Calculated properties

monoclinic ZrSi5N8 in Pm by GFN1-xTB (tight binding) → K0 153 GPa
cubic Cs2S in Fm-3m by DFT (LDA) → K0 21 GPa; vs lab value: Cs2S (Pnma): bulk modulus = 6.7 GPa
cubic P2O3 in Fd-3m by DFT (LDA) → K0 11 GPa
orthorhombic In4AlP5 in Imm2 by PET-OMat-S (machine-learned potential) → K0 63 GPa
CsCl-type LiAg by AM05 → K0 54 GPa
rhombohedral Y2ScAlN4 in R3m by MACE-MPA-0 (machine-learned potential) → K0 185 GPa
monoclinic TaNb5C5 in Cm by PET-OMat-S (machine-learned potential) → K0 235 GPa
orthorhombic GaAl2BN4 in Pmm2 by DFT-PBEsol → K0 228 GPa
B1 ScN by DFT (LDA) → K0 229 GPa; vs lab value: bulk modulus = 221 GPa (powder, synchrotron XRD in a diamond anvil cell to 53.9 GPa)
PtCu6 in R-3m by PET-OMat-S (machine-learned potential) → K0 154 GPa
cubic YB6 in Pm-3m by MACE-MPA-0 (machine-learned potential) → K0 168 GPa; vs lab value: bulk modulus = 165.9 GPa (cubic CaB6-type, 300 K, synchrotron X-ray diffraction in diamond anvil cell)
monoclinic Hf7NbN8 in C2/m by SevenNet-l3i5 (machine-learned potential) → K0 272 GPa